Calculated properties

Calculations on tetragonal AlAs3In2 in I-4m2 (under biaxial strain of -2.4% in the (110) plane) with HSE06@PBE yield a calculated bandgap of 0.76 eV.
Calculations on awaruite (FeNi3) (ε = +1.5% along [111], all other strain components zero) with DFT-PBEsol yield an average DOS within approximately ±0.2 eV of the Fermi level of 0.714 states/eV per atom, an avg. Fermi velocity vF of 3.332 10⁵ m/s, a degree of spin polarisation around EF of -58.94 %, a maximum site-projected spin moment of 2.881 Bohr magnetons, a total energy per atom referenced to zero strain of 2.781 meV atom⁻¹ and a uniaxial tensile stress (negative in compression) of 6.072 GPa. Measurements on unstrained FeNi3 (Pm-3m) find an ordered moment of 2.97 μB (for Fe, neutron diffraction).
With DFT-PBEsol, we obtain for monoclinic ordered TiSi0.5Ge1.5 in Pc a mean atomic volume of 15.1 A^3/atom.
Calculations on tetragonal ordered Zr0.5Ti0.5O2 in I-4m2 (under biaxial strain of -3% in the (001) plane) with rigid-ion Morse (force field) yield a mean atomic volume of 12.6 A^3/atom.
With DFT-r2SCAN, we obtain for orthorhombic ordered Sn0.5Ge0.5 in Imm2 (uniaxial strain ∥ [010]: -1%) a mean atomic volume of 28.7 A^3/atom.
With PBE+U, we obtain for orthorhombic Al5Eu2Ni3 in Ibam a formation energy of -0.39 eV/atom.
Calculations on monoclinic Co3NiSi8 in C2/m (under biaxial strain of -0.5% in the (001) plane) with DFT-PBEsol yield a mean atomic volume of 12.5 A^3/atom.
With DFT-PBE, we obtain for trigonal HfS5SeZr2 in P3m1 an electron band mass of 0.57 m₀.